Within rev-vdW-DF2, monoclinic Ti<sub>2</sub>Sn<sub>3</sub>S<sub>10</sub> (C2/m) (+0.75% uniaxial strain along [010]) is found to have a mean atomic volume of 21.9 Å³ per atom. Within r2SCAN, Hf5NbN6 (P-3m1) (-0.5% biaxial strain in the (0001) plane) is found to have a cell length a of 3.165 Å, a lattice parameter c of 15.63 Å, a ρ of 13.09 g/cm^3, a mean nearest-neighbour distance of 2.233 Å, a d<sub>min</sub>(N–first shell) of 2.197 Å and a longest N bond length in the first coordination shell of 2.261 Å. In experiments on CrSi2 (P6222), the shear modulus is 153.3 GPa (single crystal), the Young's modulus is 347 GPa, the C11 is 372.2 GPa (single crystal), the C12 is 45.3 GPa (single crystal) and the C13 is 82.6 GPa (single crystal). Within PBE, C40 CrSi<sub>2</sub> (P6<sub>2</sub>22) is found to have a Hill shear modulus of 157.2 GPa, a VRH Young's modulus of 371.6 GPa, an elastic modulus C<sub>11</sub> of 399.5 GPa, an elastic modulus C<sub>12</sub> of 64.78 GPa and an elastic modulus C<sub>13</sub> of 105.0 GPa. As measured, unstrained SiC (cubic, F-43m) has a smallest direct gap of 6.0 eV (300 K). Within HSE06@PBE, 8H-SiC (+1.6% biaxial strain in the (0001) plane, other dimensions held) is found to have a calculated E<sub>g</sub>^dir of 3.874 eV. Within PBEsol, LiBiO3 (R3) is found to have a mean atomic volume of 12.6 Å³ per atom. monoclinic La<sub>2</sub>Mn<sub>2</sub>GeO<sub>9</sub> (C2/m) was studied in r2SCAN, where its magnetic moment per atom equals 0.43 μ_B/atom. monoclinic Sn<sub>2</sub>Ge<sub>2</sub>SeTe<sub>3</sub> (Cm) (-0.75% uniaxial strain along [001]) was studied in r2SCAN, where its calculated E<sub>g</sub>^dir equals 0.597 eV. Within PBE+D3(BJ), rhombohedral BiSbS<sub>3</sub> (R3m) (-3% uniaxial strain along [1-100]) is found to have a strain averaged over the two transverse directions of 1.004 %. Within LDA, hexagonal MoAsF (P-6m2) (remark: doubtful: it includes the strain energy of another functional's geometry) is found to have a heat of formation of -0.77 eV per atom. Experiment gives Au (Fm-3m) a C44 of 42 GPa (cubic, single crystal, 296.5 K), a Poisson's ratio of 0.42, a longitudinal speed of sound of 3.24 km/s (polycrystal, 295 K), a transverse speed of sound of 1200 m/s (293 K, hard drawn) and a Debye temperature of 165 K (compiled low-temperature limit). Within PBE, cubic Au (Fm-3m) is found to have an elastic modulus C<sub>44</sub> of 26.57 GPa, a ν<sub>H</sub> of 0.436, a longitudinal wave speed c<sub>L</sub> in a polycrystal of 3.010 km s⁻¹, a speed of sound (shear waves, polycrystal) of 1.011 km s⁻¹ and a Θ<sub>D</sub> (elastic) of 130.8 K. Measurements on Na2Te (Fm-3m) find a density of 2.9 g/cm³. hexagonal Na<sub>2</sub>Te (P6<sub>3</sub>/mmc) was studied in LDA, where its ρ equals 3.756 g/cm^3, its mean nearest-neighbour distance equals 3.095 Å, its cell length a equals 5.096 Å, its lattice parameter c equals 6.823 Å and its mean first-shell distance at the Na site equals 3.348 Å. In the lab, ZnS (sphalerite, F-43m) shows a band gap of 3.6 eV. Within HSE06, 15R-ZnS is found to have a calculated band-gap energy of 3.26 eV.